DFT results

VTiMnS₄(010) surface [Cm, #8], film 6.5 angstroms in thickness
functional: DFT-PBEsol
remark: doubtful
work function: 5.03 eV

LaCaBa [P4/nmm, #129]
functional: DFT-HSE06
remark: doubtful: it includes the strain energy of another functional's geometry
formation energy: 0.05 eV per atom

Ni₇PdFe₄ [P1̄, #2], point defect v(Fe)⁰ (next to 3 Fe and 9 Ni), pure-element reservoirs, 24-atom supercell
functional: MACE-MPA-0 (machine-learned potential)
formation energy: 1.67 eV

Sn₃PbSe₄ [Cmmm, #65], point defect Oᵢ⁰, pure-element reservoirs, 32-atom supercell
functional: OFR2
remark: doubtful: it includes the strain energy of another functional's geometry
formation energy: -0.86 eV

GaPd₂SrSi [P4/nmm, #129], point defect In(Si), 1 of 8 replaced
functional: MS-PBEl
density of states within about 0.4 eV of the Fermi level: 0.501 states/eV per atom

InBaGe(112̄0) surface [P3m1, #156], film 11.4 angstroms in thickness
functional: mBEEF
remark: doubtful: it includes the strain energy of another functional's geometry
surface energy: 0.55 J/m²

ZrTi2TaN4 [P2/m], V substituting for Ta, 1 in 4
functional: DFT-r2SCAN
density of states within about 0.4 eV of the Fermi level: 0.396 states/eV per atom
spin polarisation near the Fermi level: 0.38 %
largest spin moment on one atom: 1.766 μB

CdNiF4 [Cmmm]
functional: DFT-r2SCAN
net magnetic moment: 0.33 μB per atom

ZrAg₂Sr₂S₅(010) surface [C2/m, #12], film 7.7 angstroms in thickness
functional: TASK
electron affinity: 2.82 eV

GaCu₃ [Pm3̄m, #221]
functional: DFT-PBEsol
bulk modulus: 152 GPa

Al₄GaY₅(110) surface [P4/mmm, #123], film 10.1 angstroms in thickness
functional: HISS
density of states within about 0.2 eV of the Fermi level: 0.419 states/eV per atom

Cs2Al2P2S [C2/m]
functional: DFT-r2SCAN
calculated widest gap near the Fermi level: 2.191 eV
calculated gap between filled and empty levels: 2.191 eV

Sn₂Pd₄YMg(112̄0) surface [R3̄m, #166], film 6.9 angstroms in thickness
functional: PET-OMAD-S (machine-learned potential)
surface energy: 1.01 J/m²

GaTi₃, (111) surface slab, roughly 9 angstroms thick
functional: DFT-PBEsol
density of states within about 0.2 eV of the Fermi level: 1.522 states/eV per atom

LaPtPdIn [P-6m2], (11-20) surface, 9.2 Å film
functional: r2SCAN+SOC
remark: doubtful: it includes the strain energy of another functional's geometry
surface energy: 1.12 J/m²

ZnMg₂N₂(100) surface [I4/mmm, #139], film 4.7 angstroms in thickness
functional: DFT-PBEsol
work function: 3.93 eV

CaSrTe₄(100) surface [P4/nbm, #125], film 13.7 angstroms in thickness
functional: N12
surface energy: 0.35 J/m²

Al₅As₄Sb [Imm2, #44], point defect v(As)⁰ (site 1 of 2), supercell of 30 atoms
functional: r2SCAN+rVV10
remark: doubtful: the moment doesn't fit the electron count, so bands are partly filled on this k-mesh
net spin moment of the cell: 0.889 μB
largest spin moment on one atom: 0.105 μB

CsRbNaAs [P63mc]
functional: DFT-r2SCAN
calculated band gap: 0.59 eV

Ca₃SiO [Pm3̄m, #221]
functional: DFT-HSE06
calculated widest gap near the Fermi level: 0.465 eV
calculated gap between filled and empty levels: 0.465 eV
experimental value: Ca3SiO (Pnma): band gap = 0.87 eV (powder, diffuse reflectance)

graphite (C) [P63/mmc], Cl substituting for C (site 2 of 2), 6.25% Cl
functional: GFN1-xTB (tight binding)
calculated gap between filled and empty levels: 0.000 eV

Bi₂Ni₂ZrMg(110) surface [I4̄2d, #122], film 4.4 angstroms in thickness
functional: HSE12s
ionization potential: 4.12 eV

TlMgCsCl₆ [P312, #149], point defect Se(Cl), 1 of 18 replaced
functional: AM05
remark: doubtful: it includes the strain energy of another functional's geometry
substitution energy: 2.40 eV

Mo2Se3Te [Pm], sheet, 1 layer
functional: HSE06+D3(BJ)
remark: doubtful
ionization potential: 5.47 eV